Computed values

We ran DFT (r2SCAN) on ZnMn2Se4 (Fd-3m) and found that its highest magnetic moment on any atom is 3.97 μ_B, its J<sub>s</sub> is 0.62 T, its magnitude of the spin polarisation P at the Fermi energy is 100 % and its FM stabilisation energy against the most favourable competing order is 60 meV per magnetic atom.
When RbVF<sub>4</sub> (rubidium vanadium fluoride) (Cmcm) is calculated with r²SCAN+U, the highest magnetic moment on any atom is 1.51 μ_B, the J<sub>s</sub> is 0.00 T and the FM stabilisation energy against the most favourable competing order is -17 meV per magnetic atom.
When CsLuCd<sub>3</sub>Te<sub>5</sub> (cesium lutetium cadmium telluride) (R3m) is calculated with DFT (r2SCAN), the mass density is 5.80 g/cm^3, the energy relative to competing phases is 22 meV per atom and the cohesive energy per atom is 2.91 eV atom⁻¹.
We ran r²SCAN+rVV10 on LiTaOCl<sub>4</sub> (I-4) and found that its average volume per atom is 21 A^3/atom.
We ran DFT (r2SCAN) on NaVF<sub>6</sub> (sodium vanadium fluoride) (R-3) and found that its heat of formation is -3.0 eV atom⁻¹.
We ran r²SCAN+rVV10 on Cu<sub>2</sub>WO<sub>4</sub> (copper tungsten oxide) (P2/c) and found that its average volume per atom is 12 A^3/atom. When Cu2WO4 (P1) is measured, the volume is 12.58 Å³/atom (diffraction).
We ran r²SCAN+rVV10 on Y2CuO4 (Cmce) and found that its highest magnetic moment on any atom is 0.50 μ_B, its J<sub>s</sub> is 0.00 T and its FM stabilisation energy against the most favourable competing order is -83 meV per magnetic atom.
We ran DFT (r2SCAN) on intermetallic MnPdHg<sub>8</sub> (Pm) and found that its heat of formation is -0.1 eV atom⁻¹.
When Mg<sub>2</sub>VO<sub>3</sub> (magnesium vanadium oxide) (C2/m) is calculated with r²SCAN+U, the theoretical E<sub>g</sub>^dir is 2.37 eV.
When AgBiTe<sub>2</sub> (silver bismuth telluride) (P4/mmm) is calculated with r²SCAN+rVV10, the average volume per atom is 29 A^3/atom. In experiments on AgBiTe2 (P-3m1), the volume is 29.89 Å³/atom (diffraction).
We ran DFT (r2SCAN) on LiPdSi (lithium palladium silicide) (P4/nmm) and found that its mass density is 4.63 g/cm^3, its cohesive energy per atom is 3.90 eV atom⁻¹ and its density of states at the Fermi energy is 0.305 per eV per atom.
When cubic antiperovskite Ba<sub>3</sub>BiN is calculated with DFT (r2SCAN), the average volume per atom is 34 A^3/atom.
We ran DFT (r2SCAN) on Mg<sub>2</sub>Cu<sub>2</sub>AsP (P2<sub>1</sub>/m) and found that its mass density is 5.05 g/cm^3, its energy relative to competing phases is 22 meV per atom and its cohesive energy per atom is 3.38 eV atom⁻¹.
We ran r²SCAN+rVV10 on SnAsPS (Pmn21) and found that its theoretical electronic band gap is 0.6 eV.
When CsRbO (cesium rubidium oxide) (P-62m) is calculated with r²SCAN+rVV10, the heat of formation is -1.1 eV atom⁻¹.
When SrI<sub>2</sub> (strontium iodide) (I4<sub>1</sub>/amd) is calculated with r²SCAN+rVV10, the average volume per atom is 48 A^3/atom. When SrI2 (Pbca) is measured, the volume is 41.18 Å³/atom (diffraction).
We ran hybrid DFT (HSE06) on K2CuAs (Cmcm) and found that its theoretical electronic band gap is 1.9 eV.
We ran r²SCANh on Lu2CdSnO6 (Pm) and found that its average volume per atom is 13 A^3/atom.
When Ni<sub>2</sub>VSe<sub>4</sub> (nickel vanadium selenide) (C2/m) is calculated with DFT (r2SCAN), the highest magnetic moment on any atom is 1.54 μ_B, the J<sub>s</sub> is 0.00 T and the magnitude of the spin polarisation P at the Fermi energy is 0.0 %.
We ran DFT (r2SCAN) on AgReF6 (R-3) and found that its mass density is 5.48 g/cm^3, its energy relative to competing phases is -19 meV per atom and its cohesive energy per atom is 4.04 eV atom⁻¹.
When Mg<sub>8</sub>O<sub>8</sub>S<sub>3</sub> (P-4) is calculated with r²SCAN+rVV10, the theoretical E<sub>g</sub>^dir is 2.03 eV.
We ran DFT (r2SCAN) on Ba<sub>2</sub>WMoO<sub>6</sub> (barium tungsten molybdenum oxide) (Fm-3m) (spin polarization neglected) and found that its bulk modulus is 193 GPa.
When BaAs<sub>2</sub>O<sub>6</sub> (C2/c) is calculated with DFT (r2SCAN), the G is 36.4 GPa and the Young's modulus of elasticity is 93 GPa.
We ran r²SCAN+rVV10 on CrSCl (chromium sulfide chloride) (Pmma) and found that its average volume per atom is 19 A^3/atom.
When Na<sub>2</sub>Si<sub>2</sub>S<sub>5</sub> (Cmcm) is calculated with DFT (r2SCAN), the mass density is 2.06 g/cm^3, the energy relative to competing phases is -17 meV per atom and the cohesive energy per atom is 3.98 eV atom⁻¹. Experiment gives Na2Si2S5 (orthorhombic) a density of 2.09 g/cm³ (experimental density).
We ran DFT (r2SCAN) on double perovskite NaBa<sub>2</sub>ReO<sub>6</sub> and found that its mass density is 6.75 g/cm^3, its energy relative to competing phases is -100 meV per atom and its cohesive energy per atom is 5.50 eV atom⁻¹.
We ran DFT-PBE on Y2Se3 (R-3m) and found that its heat of formation is -1.8 eV atom⁻¹.
We ran DFT-PBE on rhombohedral gadolinium oxyfluoride and found that its magnetic moment is 0.0 μ_B/atom.
We ran DFT-PBE on Hg<sub>2</sub>CrMoF<sub>6</sub> (mercury chromium molybdenum fluoride) (I4/mmm) and found that its highest magnetic moment on any atom is 2.91 μ_B, its J<sub>s</sub> is 0.00 T and its magnitude of the spin polarisation P at the Fermi energy is 0.0 %.
We ran r²SCAN+U+rVV10 on AgMnSbBr<sub>6</sub> (Pnn2) and found that its highest magnetic moment on any atom is 4.55 μ_B, its J<sub>s</sub> is 0.00 T and its FM stabilisation energy against the most favourable competing order is -3 meV per magnetic atom.
We ran r²SCAN+D4 on Ac<sub>2</sub>SiI<sub>2</sub> (R-3m) and found that its average volume per atom is 41 A^3/atom.
We ran PBE0 on K<sub>2</sub>Mg(CO<sub>3</sub>)<sub>2</sub> (potassium magnesium carbonate) (R-3m) and found that its average volume per atom is 12 A^3/atom.